| Formula | Symmetry | Case | Theory | Remark | Calculated band-gap energy [eV] | lab value |
|---|---|---|---|---|---|---|
| Yb2Cr2C3 | No. 12 | - | DFT (r2SCAN) | - | 0.00 | - |
| Sr3VMnO7 | No. 139 | disordered solid solution | hybrid DFT (HSE06) | - | 2.00 | - |
| YTi0.5Mn0.5O3 | No. 62 | disordered solid solution | hybrid DFT (HSE06) | - | 1.15 | - |
| Gd0.75Y0.25AlO3 | No. 62 | disordered solid solution | hybrid DFT (HSE06) | - | 6.96 | - |
| Co0.25Zn0.75PtF6 | R-3 | random alloy | hybrid DFT (HSE06) | - | 3.43 | - |
| titanium | No. 191 | - | DFT (r2SCAN) | - | 0.00 | Ti (P63/mmc): band gap 0 eV (a metal, no gap) |
| Hg0.636Mg0.364S | No. 216 | disordered solid solution | hybrid DFT (HSE06) | - | 1.55 | - |
| Co3CrO8 | No. 12 | - | r2SCAN+U+rVV10 | - | 0.59 | - |
| LaGdO3 | No. 164 | disordered solid solution | hybrid DFT (HSE06) | - | 5.39 | - |
| BST 50/50 | No. 123 | - | DFT (r2SCAN) | - | 2.21 | Ba0.5Sr0.5TiO3 (alloy, Pm-3m): optical gap 3.05 eV (film, spin-coated at 5500 rpm on Si(100), annealed 850 C, reflectance Tauc plot) |
| chalcopyrite copper indium ditelluride | - | - | r2SCAN+rVV10 | - | 0.46 | band gap 0.95 eV |
| La2CuO4 | Cmce | - | DFT (r2SCAN) | - | 0.88 | - |
| LaY0.25In0.75O3 | Pnma | random alloy | hybrid DFT (HSE06) | - | 4.78 | - |
| IrAs2.25Sb0.75 | Im-3 | random alloy | hybrid DFT (HSE06) | - | 0.57 | - |
| Cu1.75In0.25O | No. 224 | disordered solid solution | hybrid DFT (HSE06) | The cell didn't keep the structure that is given, since its atoms lie 0.33 Å (rms) from their sites and it was strained by 4%, so its values are those of a distorted form | 0.74 | - |
| LaNI | No. 12 | - | r2SCAN+rVV10 | - | 0.83 | - |
| Sr3Pt | Cmcm | - | r2SCAN+rVV10 | - | 0.00 | - |
| GaTe0.75Se0.25 | No. 194 | disordered solid solution | hybrid DFT (HSE06) | - | 1.15 | - |
| Sr2Cu0.25Pd0.75O3 | Immm | random alloy | hybrid DFT (HSE06) | - | 2.45 | - |
| RbTi2Br9 | No. 13 | - | r2SCAN+rVV10 | - | 1.83 | - |
| anticotunnite dimagnesium silicide | - | - | DFT (r2SCAN) | - | 0.00 | Mg2Si (Fm-3m): band gap 0.78 eV (optical indirect gap) |
| Ta2V0.5Ni0.5O6 | No. 136 | disordered solid solution | hybrid DFT (HSE06) | - | 1.59 | - |
| GaP0.625As0.375 | No. 186 | disordered solid solution | hybrid DFT (HSE06) | - | 1.87 | - |
| SnO1.5S0.5 | No. 136 | disordered solid solution | hybrid DFT (HSE06) | The cell didn't keep the structure that is given, since its atoms moved up to 1.2 Å from their sites, so its values are those of a distorted form | 0.85 | - |